{"compound": "Ga3PAsSb", "space_group": "P-4m2", "system": "neutral P-on-As antisite defect (PAs), 24 atoms per supercell", "method": "TASK", "calculated widest DOS gap near the Fermi level E_F [eV]": 1.181, "calculated occupied-unoccupied gap [eV]": 1.181}
{"compound": "GeS2", "space_group": "P42/nmc", "system": "Cu incorporated on the Ge sublattice (CuGe), 1-in-8 replacement", "method": "SCAN+rVV10", "remark": "doubtful: the moment doesn't fit the electron count, so bands are partly filled on this k-mesh", "calculated widest DOS gap near the Fermi level E_F [eV]": 1.016, "calculated occupied-unoccupied gap [eV]": 0.000, "lab value": "undoped GeS2 (amorphous, glass): optical gap = 3.2 eV (approximate)"}
{"compound": "Ba4Bi2O", "space_group": "P21/m", "system": "neutral interstitial Li atom (Li_i), 28 atoms per supercell", "method": "HSE06 hybrid DFT", "calculated widest DOS gap near the Fermi level E_F [eV]": 0.916, "calculated occupied-unoccupied gap [eV]": 0.000}
{"compound": "Ruddlesden-Popper Sr2TiO4", "space_group": "I4/mmm", "system": "Bi incorporated on the Sr sublattice (BiSr), 1-in-10 replacement", "method": "r2SCAN meta-GGA", "calculated widest DOS gap near the Fermi level E_F [eV]": 2.729, "calculated occupied-unoccupied gap [eV]": 0.000, "lab value": "undoped Sr2TiO4 (I4/mmm): band gap = 3.5 eV (powder, UV-Vis against BaSO4)"}
{"compound": "La3Si2N3O4", "space_group": "I-4m2", "system": "neutral La-site vacancy (VLa) (12-fold site), 60 atoms per supercell", "method": "HSE06 hybrid DFT", "calculated widest DOS gap near the Fermi level E_F [eV]": 1.364, "calculated occupied-unoccupied gap [eV]": 0.000, "highest spin moment of any atom [Bohr magnetons]": 0.354}
{"compound": "Pt2S3Se", "system": "Sb incorporated on the S sublattice (SbS) (site 3 of 3) in a sheet, 1-in-18 replacement", "method": "HSE06 hybrid DFT", "calculated widest DOS gap near the Fermi level E_F [eV]": 1.902, "calculated occupied-unoccupied gap [eV]": 0.000}
{"compound": "CsNbCl6", "space_group": "R-3m", "system": "Sn incorporated on the Nb sublattice (SnNb), 1-in-4 replacement", "method": "mBEEF", "calculated widest DOS gap near the Fermi level E_F [eV]": 2.406, "calculated occupied-unoccupied gap [eV]": 0.000}
{"compound": "MgCd6ZnSe8", "space_group": "P-42m", "system": "S incorporated on the Se sublattice (SSe) (next to 3 Cd and 1 Mg), 1-in-16 replacement", "method": "DD-r2SCANH", "calculated widest DOS gap near the Fermi level E_F [eV]": 2.264, "calculated occupied-unoccupied gap [eV]": 2.264}
{"compound": "Mg2In3GaO8", "space_group": "R-3m", "method": "CAM-B3LYP", "calculated widest DOS gap near the Fermi level E_F [eV]": 6.747, "calculated occupied-unoccupied gap [eV]": 6.747}
{"compound": "CdZn2SeTe2", "space_group": "C222", "method": "HSE06 hybrid DFT", "calculated widest DOS gap near the Fermi level E_F [eV]": 0.732, "calculated occupied-unoccupied gap [eV]": 0.732}
{"compound": "β′-MoO3", "system": "Zr incorporated on the Mo sublattice (ZrMo) (site 2 of 2), 1-in-8 replacement", "method": "MS1", "remark": "doubtful", "calculated widest DOS gap near the Fermi level E_F [eV]": 0.835, "lab value": "undoped MoO3 (α): band gap = 3.0 eV (approximate, reported values vary from 2.7 to 3.2 eV)"}
{"compound": "Sc4InAlN6", "space_group": "Pmm2", "system": "C incorporated on the N sublattice (CN) (site 1 of 6), 1-in-24 replacement", "method": "r2SCAN+D3(BJ)", "remark": "doubtful", "calculated widest DOS gap near the Fermi level E_F [eV]": 0.415}
{"compound": "ZnGa2S2Te2", "space_group": "P1", "system": "neutral S-site vacancy (VS) (site 2 of 2), 35 atoms per supercell", "method": "PBEsol0", "calculated widest DOS gap near the Fermi level E_F [eV]": 2.756, "calculated occupied-unoccupied gap [eV]": 2.756}
{"compound": "YSeF", "space_group": "P-6m2", "system": "Sr incorporated on the Y sublattice (SrY), 1-in-8 replacement", "method": "HSE06 hybrid DFT", "calculated widest DOS gap near the Fermi level E_F [eV]": 2.422, "calculated occupied-unoccupied gap [eV]": 0.000}
{"compound": "Cs2Pd2CoS4", "space_group": "Fmmm", "system": "neutral O interstitial, 36-atom cell", "method": "HSE06 hybrid DFT", "calculated widest DOS gap near the Fermi level E_F [eV]": 1.942, "calculated occupied-unoccupied gap [eV]": 1.942, "total spin moment m_s of the cell [Bohr magnetons]": 4, "highest spin moment of any atom [Bohr magnetons]": 1.089}
{"compound": "Al4CO4", "space_group": "Cmc21", "method": "r2SCAN+D4", "calculated widest DOS gap near the Fermi level E_F [eV]": 4.364, "calculated occupied-unoccupied gap [eV]": 4.364}
{"compound": "Ga4Al3P7", "space_group": "Imm2", "system": "Sn incorporated on the Ga sublattice (SnGa) (site 1 of 2), 1-in-8 replacement", "method": "r2SCAN+D3(BJ)-ATM", "calculated widest DOS gap near the Fermi level E_F [eV]": 1.598, "calculated occupied-unoccupied gap [eV]": 0.000}
{"compound": "scheelite-type CaMoO4", "space_group": "I41/a", "system": "Ge incorporated on the O sublattice (GeO), 1-in-16 replacement", "method": "mBJ", "calculated widest DOS gap near the Fermi level E_F [eV]": 1.800, "calculated occupied-unoccupied gap [eV]": 0.894, "lab value": "undoped CaMoO4 (tetragonal scheelite, I41/a): band gap = 3.79 eV (powder, UV-vis diffuse reflectance)"}
{"compound": "HfTiSi2O8", "space_group": "C222", "system": "neutral Hf-site vacancy (VHf), 48 atoms per supercell", "method": "HSE06 hybrid DFT", "calculated widest DOS gap near the Fermi level E_F [eV]": 2.356, "calculated occupied-unoccupied gap [eV]": 1.533, "total spin moment m_s of the cell [Bohr magnetons]": 4, "highest spin moment of any atom [Bohr magnetons]": 1.354}
{"compound": "FePO4", "space_group": "P-1", "system": "neutral Fe vacancy, 36-atom cell", "method": "HSE12", "remark": "doubtful", "calculated widest DOS gap near the Fermi level E_F [eV]": 1.227, "calculated occupied-unoccupied gap [eV]": 1.227, "total spin moment m_s of the cell [Bohr magnetons]": 6, "highest spin moment of any atom [Bohr magnetons]": 4.144}
{"compound": "Ga3AlP3Sb", "space_group": "Pmm2", "system": "neutral Ga-site vacancy (VGa) (site 1 of 3), 32 atoms per supercell", "method": "HSE06 hybrid DFT", "remark": "doubtful", "calculated widest DOS gap near the Fermi level E_F [eV]": 0.522}
{"compound": "RaCd2Sb2", "space_group": "P-3m1", "system": "Au incorporated on the Cd sublattice (AuCd), 1-in-12 replacement", "method": "HSE06 hybrid DFT", "calculated widest DOS gap near the Fermi level E_F [eV]": 0.251, "calculated occupied-unoccupied gap [eV]": 0.000}
{"compound": "InAl2P2As", "space_group": "P63mc", "system": "Ge incorporated on the As sublattice (GeAs), 1-in-8 replacement", "method": "HSE06 hybrid DFT", "remark": "doubtful", "calculated widest DOS gap near the Fermi level E_F [eV]": 0.863, "total spin moment m_s of the cell [Bohr magnetons]": 0.000, "highest spin moment of any atom [Bohr magnetons]": 0.000}
{"compound": "HfVO4", "space_group": "C2/m", "system": "Al substituting for V, 1 in 6", "method": "B3LYP", "calculated widest DOS gap near the Fermi level E_F [eV]": 2.723, "calculated occupied-unoccupied gap [eV]": 2.723, "total spin moment m_s of the cell [Bohr magnetons]": 4, "highest spin moment of any atom [Bohr magnetons]": 0.782}
{"compound": "Mo2VSe5Te", "system": "sheet", "method": "HSEsol", "calculated widest DOS gap near the Fermi level E_F [eV]": 0.640, "calculated occupied-unoccupied gap [eV]": 0.640, "highest spin moment of any atom [Bohr magnetons]": 1.224}
{"compound": "Ga4BNP4", "space_group": "R3m", "method": "PBE0", "calculated widest DOS gap near the Fermi level E_F [eV]": 1.300, "calculated occupied-unoccupied gap [eV]": 1.300}
{"compound": "MgAg2GeSe4", "space_group": "I-4", "system": "Na incorporated on the Ag sublattice (NaAg) (site 2 of 2), 1-in-8 replacement", "method": "DFT-LDA", "calculated widest DOS gap near the Fermi level E_F [eV]": 0.508, "calculated occupied-unoccupied gap [eV]": 0.508}
{"compound": "NaScIn2Cl6", "space_group": "R3", "system": "Mg incorporated on the In sublattice (MgIn) (site 2 of 2), 1-in-8 replacement", "method": "HISS", "calculated widest DOS gap near the Fermi level E_F [eV]": 3.904, "calculated occupied-unoccupied gap [eV]": 0.102, "total spin moment m_s of the cell [Bohr magnetons]": 1, "highest spin moment of any atom [Bohr magnetons]": 0.228}
{"compound": "NaLaSe2", "space_group": "R-3m", "method": "DFT (PBEsol)", "calculated widest DOS gap near the Fermi level E_F [eV]": 2.066, "calculated occupied-unoccupied gap [eV]": 2.066}
{"compound": "InAlPSb", "space_group": "Pmm2", "system": "Cd incorporated on the In sublattice (CdIn) (site 3 of 3), 1-in-6 replacement", "method": "HSE06 hybrid DFT", "calculated widest DOS gap near the Fermi level E_F [eV]": 0.507, "calculated occupied-unoccupied gap [eV]": 0.000}
{"compound": "ScAgCr2O8", "space_group": "I-4m2", "system": "vanadium incorporated on the Cr sublattice (site 2 of 2), 1-in-6 replacement", "method": "r2SCAN+rVV10", "calculated widest DOS gap near the Fermi level E_F [eV]": 0.694, "calculated occupied-unoccupied gap [eV]": 0.000}
{"compound": "InGa3As2Sb2", "space_group": "Cmm2", "system": "neutral In-on-Ga antisite defect (InGa) (site 2 of 2), 32 atoms per supercell", "method": "HSE06 hybrid DFT", "calculated widest DOS gap near the Fermi level E_F [eV]": 0.360, "calculated occupied-unoccupied gap [eV]": 0.360}